DFT results

ZrCoSi (Pnma), (100) surface, 12.8 Å film | r²SCAN | WF: 4.78 eV
CoPt2Ni (P4/mmm), (110) surface, 5.7 Å film | MVS | WF: 4.97 eV
CaPdCuZn (R3m), (11-20) surface, 6.4 Å film | vdW-DF-C09 | WF: 3.51 eV
Ni3Sn-type La3Al (0001) (P6_3/mmc, No. 194), d_slab = 8.1 Å | r²SCAN+SOC | WF: 3.22 eV
Cu3In2 (P-3m1), (0001) surface, 10.8 Å film | r²SCAN | WF: 4.14 eV
Cu5Si (10-10) (P-62m, No. 189), d_slab = 11.4 Å | GGA-PBEsol | WF: 4.63 eV
NiAl6 (11-20) (R-3, No. 148), d_slab = 11.0 Å | LDA | WF: 4.17 eV
CrFe2Al (P4/mmm), (110) surface, 7.8 Å film | rev-vdW-DF2 | WF: 5.04 eV
Sb4Se3Te3, Sn substitutional on Sb (site 1 of 4) in a sheet, 12.5% Sn-doped | r²SCAN (remark: doubtful) | WF: 5.16 eV
La4Br5Cl (C2/m), (010) surface, 6.0 Å film | GGA-PBEsol | WF: 2.78 eV
La4In3 (10-10) (R-3, No. 148), d_slab = 8.4 Å | BEEF-vdW | WF: 3.27 eV
ScNbB3 (001) (Cmcm, No. 63), d_slab = 10.9 Å | r²SCAN | WF: 3.79 eV
Ga (Cmcm), (010) surface, 12.0 Å film | LDA+SOC | WF: 4.54 eV [expt.: Ga (Cmce): work function = 4.2 eV]
PdZn3 (100) (I4/mmm, No. 139), d_slab = 7.5 Å | HSE06 | WF: 4.22 eV
Ti3Zn2Ga (P4/mmm), (101) surface, 8.1 Å film | v2-sregTM | WF: 4.05 eV
Ta5Ru3 (110) (P4/mmm, No. 123), d_slab = 9.0 Å | HISS | WF: 4.56 eV
Ti3WIr2, thin (110)-oriented layer, t_film ≈ 9 Å, surface ∥ parent {110}_cubic, outermost Ir → Ni | HSE03 | WF: 4.35 eV
Au3GaSn (010) (P2_1/m, No. 11), d_slab = 8.4 Å | AM05 | WF: 4.45 eV
TiV2Mn (100) (Immm, No. 71), d_slab = 4.4 Å | r²SCAN (remark: doubtful) | WF: 3.76 eV
YScCu (101) (P4/nmm, No. 129), d_slab = 11.1 Å | r²SCAN | WF: 2.79 eV
Ag5Se (10-10) (P-62m, No. 189), d_slab = 17.5 Å | AM05 | WF: 4.90 eV
PdPtAs4 (P21/c), (001) surface, 9.0 Å film | GGA-PBEsol | WF: 5.01 eV
LaNi3Zn2 (Cmcm), (110) surface, 6.1 Å film | GGA-PBEsol | WF: 3.50 eV
Ti6CuTe2 (10-10) (P-62m, No. 189), d_slab = 12.2 Å | LDA | WF: 3.72 eV
Sn2S2SeTe (Pm, No. 6), free-standing 2D crystal, thickness 1 layer | rev-vdW-DF2 (remark: doubtful) | WF: 5.74 eV
ScPtAgIn (110) (F-43m, No. 216), d_slab = 11.6 Å | r²SCAN | WF: 4.16 eV
MgPd8 (I4/mmm), (100) surface, 16.5 Å film | r²SCAN+SOC | WF: 4.63 eV
La5NS4 (R-3m), (010) surface, 7.9 Å film | GGA-PBEsol | WF: 2.18 eV
SrYAu2Zn2 (P-3m1), (11-20) surface, 9.1 Å film | vdW-DF2 | WF: 3.75 eV
Ta5W4Cu (110) (P4/mmm, No. 123), d_slab = 6.8 Å | LDA | WF: 4.67 eV
Au3Sn4, (100) film, about 8 Å thick (on the ordered crystal's own axes), with Bi for the outermost Sn | r²SCAN | WF: 4.18 eV
Zr3O2, thin (10-11)-oriented layer, ca. 12 Å thick | OFR2 | WF: 2.90 eV